beta-germanium nitride (P6₃/m) / PBE+D3 / theoretical Eg^dir: 1.736 eV
rhombohedral ScAlN₂(11-20) slab (R-3m), film thickness 7.6 Å / DFT (LDA) / E_vac − E_CBM: 3.37 eV
2H-WS2 (P63/mmc), sheet, 2 layers / HSE06@PBE / E_vac − E_CBM: 3.58 eV [experiment: WS2 (R3m): electron affinity 3.62 eV (film, 1 layer, inverse photoemission with UPS)]
ZrTi2SnTe8 (P2/m), neutral Te vacancy (next to 2 Ti and 1 Zr), 24-atom cell, from the pure elements / PBE+D3(BJ) / E_f: 1.90 eV
VNiSi (P-62m), Sb substituting for Si (next to 6 Ni and 3 V), 16.7% Sb / DFT-PBE (remark: not the ground state) / DOS within ~0.4 eV of EF: 0.938 states/eV per atom / spin polarization ratio near the Fermi energy: 16.86 % / total spin moment per cell: 4.67 μB / largest single-site spin moment (m_max): 0.696 μB
triclinic AgInCl₄ (P-1) / HSE06@PBE / theoretical band-gap energy: 3.28 eV
tetragonal TaNbRu₂(110) slab (P4/mmm), film thickness 6.4 Å / DFT-PBE (remark: doubtful: it includes the strain energy of another functional's geometry) / surface energy σ: 2.48 J/m2
orthorhombic GaAl₂(001) slab (Immm), film thickness 13.0 Å / DFT-PBE / surface energy σ: 0.90 J/m2
tetragonal Ni₃IrGe₂Si₂ (I4mm), neutral Ir-on-Ni antisite defect (Ir_Ni) (next to 4 Ge and 2 Si), 32 atoms/cell / DFT-PBE / DOS within ~0.4 eV of EF: 0.256 states/eV per atom
rhombohedral CdZnSe₂(11-20) slab (R3m), film thickness 4.1 Å / DFT (LDA) / E_vac − E_CBM: 3.90 eV
rhombohedral Pt₃PdBiSb₇ (R3) / DFT-PBE / DOS within ~0.4 eV of EF: 0.287 states/eV per atom / ΔH_mix relative to Pt₃PdBi₈ (R-3) and Pt₃PdSb₈ (R-3): 8.206 meV atom⁻¹
orthorhombic WMoTe₄ (Pmn2₁), 2D sheet, 1-layer slab / PBE+D3(BJ) / E_vac − EF: 4.39 eV
rhombohedral WSiC₂(11-20) slab (R3m), film thickness 9.3 Å / DFT-PBE / E_vac − EF: 4.61 eV
tetragonal zirconium dioxide(100) slab, film thickness 9.0 Å / HSE06@PBE / VBM depth below vacuum: 6.25 eV
GaAlO3 (R3m), sheet, 1 layer / SevenNet-0+D3(BJ) (machine-learned potential) (remark: doubtful: the reference from which the result counts may be unsound) / cleavage energy: 0.80 J/m2
orthorhombic Al₄PAs₃ (Pmm2), neutral missing P atom (v_P), 32-atom cell, μi = μi(pure element) / DFT-r2SCAN / E_f: 4.77 eV
hexagonal HfFeGe (P-62m) / DFT-PBEsol / formation energy per atom: -0.64 eV per atom
monoclinic FeNiCl₄ (C2/m), 2D sheet, 2-layer stack / DFT (LDA) / magnetic moment: 1.00 Bohr magnetons per atom
cubic Fe₃Si (triiron silicide) (Fm-3m), (110) slab, film thickness 7.9 Å / DFT-PBE / average nearest-neighbor distance: 2.422 Å / distance between the top and bottom atomic planes of the slab: 6.073 Å / closest atom–atom distance: 2.411 Å
Sc3Al2N5 (Immm), (001) surface, 22.8 Å film / DFT-PBE / E_vac − E_CBM: 2.58 eV
orthorhombic NiCu₂ (Immm) / EAM (force field) / atomic volume: 11.5 Å3/atom
trigonal Ga₂PAs (P3m1), In substituting for Ga (In_Ga) (site 1 of 6), sublattice concentration 1/18 / PET-OMat-S (machine-learned potential) / substitutional energy: 0.47 eV
monoclinic HfTaZr₆Si₈ (Pm) / DFT-r2SCAN (remark: doubtful: it includes the strain energy of another functional's geometry) / formation energy per atom: -0.88 eV per atom
rhombohedral PbSnSTe(11-20) slab (R3m), film thickness 6.6 Å / PET-OMAD-S (machine-learned potential) / surface energy σ: 0.49 J/m2